## trigonal PbSiCSn (P3m1), under 2 GPa pressure
rev-vdW-DF2 results
volumetric change: -3.067 %

## tetragonal Co4Al3Fe (P4/mmm)
MACE-MPA-0 (machine-learned potential) results
mean atomic volume: 11.7 Å³ per atom

## tetragonal ordered Ge2.5Si0.5N4 (I-4), -4.5% biaxial (100) strain at constant perpendicular cell length
HSE06@PBE results
computed minimum direct energy gap: 4.590 eV

## orthorhombic FeB (iron monoboride) (Pnma), -0.5% strain applied along the [001] axis
MACE-MPA-0 (machine-learned potential) results
mean atomic volume: 7.8 Å³ per atom
experimental value: unstrained FeB (Pnma): volume 8.23 Å³/atom (300 K, diffraction)

## hexagonal ScN (scandium nitride) (P6_3/mmc), +1.5% biaxial (0001) strain at constant perpendicular cell length
optB88-vdW results
hole conductivity effective mass (directional harmonic mean): 0.354 mₑ
strain energy per atom: 7.018 meV/atom
half-trace of the in-plane stress tensor (compression negative): 5.353 GPa

## Cd4SSe2Te (Pm)
SCAN results
hole conductivity effective mass (directional harmonic mean): 0.242 mₑ

## Na3Ag2Cl5 (C2/m)
PBE results
cell length a: 13.14 Å
b: 4.031 Å
c lattice constant: 9.802 Å
mass per unit volume: 3.388 g/cm^3
mean NN distance: 2.817 Å
β (conventional cell): 119.3 °

## cubic scandium fluoride
LDA results
mean atomic volume: 15.7 Å³ per atom
experimental value: volume 16.15 Å³/atom (300 K, diffraction)

## RuPt (P4/mmm), +0.8% biaxial strain in the (001) plane
LDA results
mean atomic volume: 13.9 Å³ per atom

## GeSe, sheet
PBE results
ionization potential: 4.51 eV

## rhombohedral Zr3Si3N8 (R3), biaxially strained by +2.4% in the (0001) plane
PBEsol results
mean atomic volume: 12.1 Å³ per atom

## rhombohedral ScGa2AlO6 (R3), +1.2% strain applied along the [0001] axis
PET-OMAD-S (machine-learned potential) results
mean atomic volume: 9.9 Å³ per atom

## hexagonal Zr3Cu4Ge2 (P-62m)
r2SCAN+rVV10 results
electronic DOS in a window of about ±0.2 eV centered on the Fermi energy: 0.338 states/eV per atom

## tetragonal WO3 (P4/ncc), at 4 GPa
HSE06@PBE results
computed energy band gap: 2.84 eV
experimental value: WO3 (phase not stated) at ambient pressure: band gap 2.8 eV (indirect, approximate)

## tetragonal RbGaCuN2 (P-4m2), +3% uniaxial deformation along [001], cell otherwise fixed
LDA results
electronic DOS in a window of about ±0.2 eV centered on the Fermi energy: 0.777 states/eV per atom
strain energy per atom: 3.489 meV/atom

## monoclinic InB5As6 (Cm)
r2SCAN results
remark: doubtful: it includes the strain energy of another functional's geometry
formation energy per atom: 0.05 eV/atom

## Ga2PAs (Pmn21)
PET-OMAD-S (machine-learned potential) results
minimum optical phonon frequency ω_min at the Γ point (imaginary modes negative): 67.78 cm⁻¹

## rock-salt cesium chloride, +2% biaxial (001) strain at constant perpendicular cell length
PBEsol+SOC results
computed energy band gap: 4.73 eV
experimental value: unstrained CsCl (Pm-3m): band gap 8.3 eV

## BaMn2As2 (I4/mmm), spins ferromagnetic
PBE results
net spin moment: 0.78 μB/atom

## α-cesium lead triiodide, under 2 GPa pressure
HSE06@PBE results
computed energy band gap: 1.44 eV

## orthorhombic GeHf2O6 (C222)
r2SCAN results
mean atomic volume: 21.7 Å³ per atom

## rhombohedral ZrTaCSi (R3m), under 6 GPa pressure
PBE results
cell length a: 3.190 Å
c lattice constant: 19.93 Å
mass per unit volume: 8.858 g/cm^3
mean NN distance: 2.336 Å
shortest C–X distance (X in the first shell): 2.180 Å
maximum distance from C to its first-shell neighbors: 2.274 Å

## trigonal Ge5Si7 (P3m1), +1% strain applied along the [1-100] axis
GFN1-xTB (tight binding) results
remark: doubtful: the gap is so narrow that the bands may be crossed or inverted
computed minimum direct energy gap: 0.531 eV

## B2 CaTl, +3.38% shear deformation between [001] and [110]
PET-OMat-S (machine-learned potential) results
minimum optical phonon frequency ω_min at the Γ point (imaginary modes negative): 109.5 cm⁻¹